Benchmark for K3GaF6 (Fm-3m)

### Volume
| source | value | notes |
|---|---|---|
| PBE | 17.44 Å³/atom | calculated |
| PET-OMat-S (machine-learned potential) | 17.44 Å³/atom | calculated |
| PBEsol | 16.67 Å³/atom | calculated |
| r2SCAN | 16.43 Å³/atom | calculated |
| r2SCAN+rVV10 | 16.13 Å³/atom | calculated |
| HSE06 | 16.87 Å³/atom | calculated |
| lab | 16.26 Å³/atom | diffraction |

### Lattice constant a
| source | value | notes |
|---|---|---|
| PBEsol | 8.737 Å | calculated |
| lab | 8.528 Å | cubic cryolite type, Rietveld refinement |
| lab | 8.665 Å | diffraction |